{"formula": "C5 N4", "sg": "R3c", "case": "pressure: 2 GPa", "xc": "PBEsol+D3(BJ)", "volume [Å3/atom]": 11.9}
{"formula": "Al1 Au2 Fe1 O4", "sg": "R3̄m", "xc": "PET-OMat-S (machine-learned potential)", "volume [Å3/atom]": 11.7}
{"formula": "S3 Sn1 Sr1", "sg": "Cmcm", "xc": "PET-MAD-S 1.6 (machine-learned potential)", "volume [Å3/atom]": 23.2}
{"formula": "Sc3AlO", "sg": "Pm-3m", "xc": "DFT (r2SCAN)", "volume [Å3/atom]": 16.8}
{"formula": "Co1 Cu6 Ni1", "sg": "Cmmm", "xc": "DFT (PBEsol)", "volume [Å3/atom]": 11.1}
{"formula": "Ge2 Pb1 S1 Se2", "sg": "Imm2", "xc": "DFT (r2SCAN)", "volume [Å3/atom]": 25.0}
{"formula": "Ge2 Ir1 Ti2", "sg": "P4/mbm", "xc": "DFT (r2SCAN)", "volume [Å3/atom]": 15.6}
{"formula": "Ag2 Mn3 Rh1", "sg": "Pm", "xc": "PET-OMat-S (machine-learned potential)", "remark": "doubtful", "volume [Å3/atom]": 15.8}
{"formula": "R-Nb₂O₅", "case": "+1% isotropic strain within the (010) plane", "xc": "hybrid DFT (HSE06)", "volume [Å3/atom]": 14.0, "lab value": "unstrained Nb2O5 (C2/m): volume = 14.64 Å³/atom (diffraction)"}
{"formula": "Ca1 Cu1 Ge3 Pd2 Sr1", "sg": "P1", "case": "+2% [001] uniaxial strain", "xc": "hybrid DFT (HSE06)", "volume [Å3/atom]": 20.5}
{"formula": "C₂H₄O₂SSe", "sg": "Pc", "case": "pressure: 3 GPa", "xc": "HSE06+D3(BJ)", "volume [Å3/atom]": 10.1, "lab value": "C2H4O2SSe (Pc) at ambient pressure: volume = 11.87 Å³/atom (173 K, diffraction)"}
{"formula": "C4 F2 In1 O2", "sg": "P1̄", "xc": "rev-vdW-DF2", "volume [Å3/atom]": 13.0}